[r2SCANh] potassium niobium sulfide KNbS₅ (space group P2₁/c): high-frequency dielectric constant = 5.40, frequency of the softest optical mode at the Brillouin-zone center = 22 cm⁻¹, maximum phonon frequency ω_max at Γ (with NAC) = 539 cm⁻¹
[r2SCAN] Ti2SnO6 (space group P42/mnm): high-frequency dielectric constant = 5.83
[HSEsol] cesium phosphide Cs₂P₃ (space group Fmmm): high-frequency dielectric constant = 4.49, frequency of the softest optical mode at the Brillouin-zone center = 21 cm⁻¹, maximum phonon frequency ω_max at Γ (with NAC) = 545 cm⁻¹
[r2SCANh] Ca₂Ge₃O₈ (space group C2/m): high-frequency dielectric constant = 3.28, frequency of the softest optical mode at the Brillouin-zone center = 135 cm⁻¹, maximum phonon frequency ω_max at Γ (with NAC) = 763 cm⁻¹
[r2SCANh] indium aluminum nitride InAl₃N₄ (space group Cm): high-frequency dielectric constant = 4.63, frequency of the softest optical mode at the Brillouin-zone center = 141 cm⁻¹, maximum phonon frequency ω_max at Γ (with NAC) = 864 cm⁻¹
[r2SCANh] magnesium zirconium oxide Mg₂ZrO₄ (space group P4₁22): high-frequency dielectric constant = 3.32, frequency of the softest optical mode at the Brillouin-zone center = 110 cm⁻¹, maximum phonon frequency ω_max at Γ (with NAC) = 746 cm⁻¹
[r2SCAN] calcium aluminum fluoride Ca₂AlF₇ (space group Pnma): high-frequency dielectric constant = 2.07
[r2SCAN] Mg2HgF6 (space group P-31m): high-frequency dielectric constant = 2.33, frequency of the softest optical mode at the Brillouin-zone center = 83 cm⁻¹, maximum phonon frequency ω_max at Γ (with NAC) = 565 cm⁻¹
[HSE06, on the structure from r2SCAN+U] lithium tungsten oxide Li₇W₅O₁₆ (space group P1): high-frequency dielectric constant = 4.77
[r2SCANh] LiNbO3-type LiTaO₃: high-frequency dielectric constant = 4.40, frequency of the softest optical mode at the Brillouin-zone center = 148 cm⁻¹, maximum phonon frequency ω_max at Γ (with NAC) = 932 cm⁻¹ [experiment: electronic permittivity = 4.497 (single crystal, in the basal plane, 300 K, polarized infrared reflectivity)]
[r2SCANh] BaY2(SeO3)4 (space group P-1): high-frequency dielectric constant = 2.95, frequency of the softest optical mode at the Brillouin-zone center = 29 cm⁻¹, maximum phonon frequency ω_max at Γ (with NAC) = 903 cm⁻¹
[HSE06] lutetium tantalum oxide LuTaO₄ (space group P2/c): high-frequency dielectric constant = 4.07, frequency of the softest optical mode at the Brillouin-zone center = 83 cm⁻¹, maximum phonon frequency ω_max at Γ (with NAC) = 832 cm⁻¹ [experiment: electronic permittivity = 4.18 (M'-type fergusonite, P2/a, ceramic, 300 K, infrared reflectivity fit)]
[HSE06] GaGeO₃ (space group P3̄1m): high-frequency dielectric constant = 3.53, frequency of the softest optical mode at the Brillouin-zone center = 143 cm⁻¹, maximum phonon frequency ω_max at Γ (with NAC) = 811 cm⁻¹
[r2SCANh] LiNbO3-type ZnTiO₃ (space group R3c): high-frequency dielectric constant = 5.13, frequency of the softest optical mode at the Brillouin-zone center = 130 cm⁻¹, maximum phonon frequency ω_max at Γ (with NAC) = 810 cm⁻¹